{"compound": "Al6C3N2", "space_group": "R-3m, rhombohedral", "system": "Si_{Al} defect (next to 1 C and 3 N), 1-in-24 replacement", "method": "HSEsol", "remark": "doubtful", "net spin moment of the cell [μB]": 0.500, "largest spin moment on one atom [μB]": 0.016}
{"compound": "HfTaSi", "space_group": "P4/mbm", "method": "r²SCAN", "energy of formation [eV per atom]": -0.70}
{"compound": "Li2MnBr4", "space_group": "Cmmm, orthorhombic", "measured": "a = 7.778, b = 11.066, c = 3.882 Å (neutron powder diffraction, on the paper's own axes)", "method": "r²SCAN", "lattice constant a [Å]": 7.793, "lattice constant b [Å]": 11.04, "lattice constant c [Å]": 3.873}
{"compound": "ScCoFeGe2", "space_group": "I-4m2, tetragonal", "system": "Zn_{Fe} defect, 1-in-5 replacement", "method": "PBEsol", "substitution energy [eV]": 0.65}
{"compound": "Al7P2As5", "space_group": "I-4m2, tetragonal", "system": "neutral P_{i} defect, supercell size: 70 atoms, reference: pure elements", "method": "MACE-MPA-0 (machine-learned potential)", "defect formation energy [eV]": 2.34}
{"compound": "Mg4TiPt5", "space_group": "P4/mmm", "system": "(110) surface, 6.2 Å film", "method": "r²SCAN", "density of states within about 0.2 eV of the Fermi level [states/eV per atom]": 0.466}
{"compound": "NbW4Mo", "space_group": "P3m1, trigonal", "system": "(11-20) slab, 6.7-Å-thick slab", "method": "r²SCAN", "calculated band gap [eV]": 0.00}
{"compound": "WMo2SSe5", "space_group": "Cm, monoclinic", "system": "isolated sheet, 2L", "method": "LDA", "remark": "doubtful", "mean electron mass [electron masses]": 0.69}
{"compound": "Sn3Ge2", "space_group": "C2, monoclinic", "system": "neutral Va_{Sn} defect (site 6 of 6), Ge-rich limit, 30-atom supercell", "method": "SCAN", "remark": "doubtful: it includes the strain energy of another functional's geometry", "defect formation energy [eV]": 2.18}
{"compound": "Rb2CdSn", "space_group": "Cmcm, orthorhombic", "method": "r²SCAN", "calculated widest gap near the Fermi level [eV]": 0.325, "calculated gap between filled and empty levels [eV]": 0.325}
{"compound": "CaMgLa2", "space_group": "P4/mmm, tetragonal", "system": "(110) slab, 11.3-Å-thick slab", "method": "r2SCAN+D3(BJ)-ATM", "surface energy [J/m²]": 0.79}
{"compound": "Pt3TeS2Se3", "space_group": "Cm, monoclinic", "system": "isolated sheet, 2L", "method": "LDA", "calculated band gap [eV]": 0.48}